Computed values

Q: What does r²SCAN+rVV10 give for a (210) slab of LiRh4In5 intermetallic (space group P4/m)?
A: The surface energy is 1.32 J/m².

Q: What does r2SCAN meta-GGA give for W4Ni6Pd5 intermetallic (space group Immm)?
A: The energy of formation is -0.02 eV per atom.

Task: estimate the r2SCAN meta-GGA result for Sc2NS (space group P6_3/mmc).
Answer: density 3.93 g/cm³, cohesive energy 6.07 eV/atom and states at Fermi level 0.416 per eV per atom

Q: What does HSE06 hybrid DFT give for AgBiO3 (space group Pn-3)?
A: The calculated least direct gap is 0.45 eV.

Task: estimate the HSE06 hybrid DFT result for lithium metaaluminate (space group Fd-3m).
Answer: calculated least direct gap 8.33 eV

Task: estimate the HSE06 hybrid DFT result for rocksaline MgMoN2.
Answer: volume 9.5 Å³ per atom
Experimentally, it has a volume of 9.68 Å³/atom (298 K, diffraction).

Q: What does r2SCAN meta-GGA give for Sc5SiN5 (space group P4/mmm)?
A: The shear modulus is 154 GPa and the Young's modulus is 367 GPa.

Task: estimate the HSE06 hybrid DFT result for magnesium zinc aluminum telluride (MgZn2Al2Te6) (space group C2).
Answer: calculated band gap 2.51 eV

Q: What does HSE06 hybrid DFT give for Hf7ZrO16 (space group P-1)?
A: The calculated band gap is 5.59 eV.

Q: What does r2SCAN meta-GGA give for Ge3Te2O12 (21-30) (space group P-6) (remark: may be polar)?
A: The surface energy is 0.73 J/m².

Task: estimate the r2SCAN meta-GGA result for the neutral Ir vacancy in Ir2Si3S3 (space group R-3) (Ir-rich regime).
Answer: defect formation energy 4.72 eV

Q: What does r2SCAN meta-GGA give for hafnium titanium vanadium oxide (HfTi2VO6) (space group R3) (remark: the magnetic order is undecided)?
A: The largest atomic moment is 1.96 μB, the magnetisation is 0.11 T, the size of the spin polarisation at Fermi level is 100 % and the lead of parallel spins over the best other order is 3 meV per magnetic atom.

Q: What does r²SCAN+rVV10 give for a (001) slab of magnesium scandium indium sulfide (Mg4Sc5In3S16) (space group P2)?
A: The surface energy is 0.70 J/m².

Task: estimate the TDDFT on the F centre (PBE0, in an embedded cluster) result for Cs2MgF4 (space group I4/mmm).
Answer: mean energy of the F centre's absorption band by TDDFT 2.93 eV, photon energy of the lowest part of the F centre's band by TDDFT 2.83 eV and splitting of the F centre's band by TDDFT 0.14 eV

Task: estimate the r2SCAN meta-GGA result for the (201) surface of BaPdGe (space group P213).
Answer: work function 3.19 eV

Q: What does G0W0 with spin-orbit coupling give for Ca3GeSe2S2 (space group Pmn2_1)?
A: The calculated band gap is 1.38 eV.

Q: What does r²SCAN+rVV10 give for Pb2CdS3 (space group Pnma)?
A: The shear modulus is 15 GPa and the Young's modulus is 39 GPa.

Q: What does r²SCAN+U+rVV10 give for copper chromate (space group P-1)?
A: The largest atomic moment is 0.71 μB, the magnetisation is 0.00 T and the lead of parallel spins over the best other order is -4 meV per magnetic atom.

Q: What does r2SCAN meta-GGA give for Rb2ZnZrSeS3 (space group Cm)?
A: The energy of formation is -1.47 eV per atom.

Q: What does r²SCAN+U give for manganese titanium oxide (MnTi3O6) (space group P1)?
A: The volume is 10.8 Å³ per atom.

Q: What does DFT-LDA give for BaCu4Ag intermetallic (space group Cmmm) (compare: mixture)?
A: The calculated band gap in LDA is 0.00 eV.

Q: What does r2SCAN meta-GGA give for TaW3C3 (space group Pm-3m)?
A: The shear modulus is 226 GPa and the Young's modulus is 561 GPa.

Q: What does r2SCAN meta-GGA give for tantalum carbide (Ta26C27) (space group Fm-3m)?
A: The net moment is 0.00 μB per atom.

Task: estimate the r2SCAN meta-GGA result for Mg5Ti3O8 (space group P-6m2).
Answer: energy of formation -2.83 eV per atom